DFT results

Al$_{5}$Co (space group P4/mmm)
functional: MACE-MPA-0 (machine-learned potential)
volume: 15 Å³/atom

body-centered cubic Li
functional: DFT (PBE)
volume: 20 Å³/atom
expt.: volume 21.05 Å³/atom (20 K, diffraction)

hexagonal GaN, -2% biaxial strain in the (0001) plane
functional: Stillinger-Weber (force field)
volume: 11 Å³/atom
expt.: unstrained GaN (P63mc): volume 11.52 Å³/atom (diffraction)

WMoTe4 (space group P21/m)
functional: rVV10
volume: 27 Å³/atom

Cl$_{3}$Ge$_{2}$Hg$_{2}$N$_{3}$ (space group R3)
functional: DFT (PBEsol)
volume: 17 Å³/atom

hexagonal BaSe$_{3}$V, -1.5% biaxial strain in the (0001) plane
functional: MACE-MPA-0 (machine-learned potential)
volume: 24 Å³/atom
expt.: unstrained BaSe3V (P63/mmc): volume 24.87 Å³/atom (diffraction)

Co$_{2}$Fe$_{5}$MnPt$_{2}$ (space group P4/mmm)
functional: PET-OMat-S (machine-learned potential)
volume: 12 Å³/atom

AlO$_{3}$Sc (space group R32), -1.2% uniaxial strain along [0001]
functional: PET-OMat-S (machine-learned potential)
volume: 10 Å³/atom
expt.: unstrained AlO3Sc (Pnma): volume 9.30 Å³/atom (diffraction)

AgCuPdSn (space group F-43m)
functional: DFT (PBEsol)
volume: 16 Å³/atom

NbO$_{5}$Ta (space group Pmc2$_{1}$), -1.5% biaxial strain in the (010) plane
functional: SevenNet-0 (machine-learned potential)
volume: 18 Å³/atom

AsGa$_{2}$N (space group P$\bar{4}$m2)
functional: DFT (PBE)
volume: 17 Å³/atom

Fe$_{4}$GeO$_{8}$Ti (space group I$\bar{4}$m2)
functional: PBE+U
volume: 11 Å³/atom